Simulation summary

CoNiGeSi (space group P4mm) / DFT-PBEsol / lowest optical phonon at the zone centre (negative if imaginary): 160.2 cm⁻¹
1T-hafnium disulfide (space group P-3m1, #164) / r2SCAN+D3(BJ) (remark: without LO-TO splitting) / highest zone-center phonon frequency: 339 cm-1; vs experiment: highest zone-centre phonon 337.4 cm⁻¹ (1T, single crystal, 300 K, Raman scattering)
Mg₃CdZn₂O₆ (magnesium cadmium zinc oxide) (space group P3m1, #156) / DFT-PBEsol / lattice constant a: 3.300 Å / lattice constant c: 15.91 Å / density: 4.562 g/cm³ / mean distance to the nearest neighbour: 1.986 Å
KAgBr₂ (potassium silver bromide) (space group P-3m1, #164) / DFT (LDA) (remark: doubtful: it includes the strain energy of another functional's geometry) / formation energy: -1.16 eV/atom
Sc₄In₃N₇ (scandium indium nitride) (space group R-3m, #166), R-3m order with 29% unlike pairs / PET-OMAD-S (machine-learned potential) / energy relative to the R-3m order with 14% unlike pairs: 9.803 meV/atom
ordered Ga₀.₂₅Al₀.₇₅N (space group Pm, #6), Pm order with 42% unlike pairs / DFT-r2SCAN / theoretical band gap: 4.16 eV; vs experiment: Ga0.25Al0.75N (alloy, wurtzite, P63mc): band gap 5.25 eV (film, 300 K, deep-UV photoluminescence)
V2STe2 (space group P3m1), -2.4% biaxial strain in the (0001) plane / MACE-MPA-0 (machine-learned potential) / volume: 23.1 Å³/atom
SnTi₂O₆ (tin titanium oxide) (space group C2, #5), +0.5% biaxial strain in the (001) plane / rigid-ion Morse (force field) (remark: doubtful: this method may have relaxed the cell to another structure than the given one) / energy relative to the unstrained cell: 0.201 meV/atom / mean in-plane stress, positive in tension: 0.311 GPa
TaNbSe₃ (tantalum niobium selenide) (space group P2₁/m, #11), at 6 GPa / DFT-PBE / volume: 19.2 Å³/atom
zinc blende cadmium sulfide / PET-OMAD-S+D3(BJ) (machine-learned potential) (remark: without LO-TO splitting) / highest zone-center phonon frequency: 245 cm-1; vs experiment: CdS (F-43m): highest zone-centre phonon 246 cm⁻¹ (film, 4.1 nm, 100 K, in situ resonant Raman)
GaGeSiO₆ (space group P2, #3), -1.5% biaxial strain in the (010) plane / MACE-MPA-0 (machine-learned potential) / volume: 16.5 Å³/atom
CdCl2-type nickel chloride / LDA (VWN) / net magnetic moment: 0.67 μB/atom
TiSiO4 (space group Cmmm), -1.5% biaxial strain in the (001) plane / DFT (LDA) (remark: without LO-TO splitting) / highest zone-center phonon frequency: 900 cm-1
D022 vanadium trialuminide, +3.6% biaxial strain in the (001) plane / DFT-r2SCAN / theoretical band gap: 0.00 eV
NiCoC₂O₆ (space group R-3, #148) / PET-OMat-S (machine-learned potential) / lowest optical phonon at the zone centre (negative if imaginary): 196.6 cm⁻¹
RbCd₄P₃ (rubidium cadmium phosphide) (space group R-3m, #166) / DFT-PBEsol (remark: without LO-TO splitting) / highest zone-center phonon frequency: 270 cm-1
ordered Si₃.₅Ge₀.₅C₃ (space group R3m, #160), at 6 GPa / GFN1-xTB (tight binding) / density of states within about 0.4 eV of the Fermi level: 0.164 states/eV per atom
ordered Si₀.₅Ge₀.₅ (space group P3m1, #156) / DFT-PBE / theoretical smallest direct gap: 0.409 eV
hexagonal close-packed lithium / DFT-PBEsol (remark: doubtful) / lowest optical phonon at the zone centre (negative if imaginary): 126.0 cm⁻¹
ordered Zr₀.₅Ti₀.₅N (space group P4/mmm, #123), at 1.5 GPa / DFT-PBE / density of states within about 0.2 eV of the Fermi level: 0.429 states/eV per atom / mean Fermi velocity: 7.085 10⁵ m/s
Nb₄RuAlC₂ (niobium ruthenium aluminum carbide) (space group P-3m1, #164) / DFT-PBEsol / theoretical band gap: 0.00 eV
HfN (space group P63/mmc) / SCAN / volume: 11.4 Å³/atom; vs experiment: HfN (Fm-3m): volume 11.53 Å³/atom (diffraction)
Cr₂PI (space group Pmn2₁, #31) / DFT-PBE / volume: 19.9 Å³/atom
Co-Al compound CoAl₂ (space group Cmmm, #65), at 5 GPa / DFT (LDA) / volume: 11.9 Å³/atom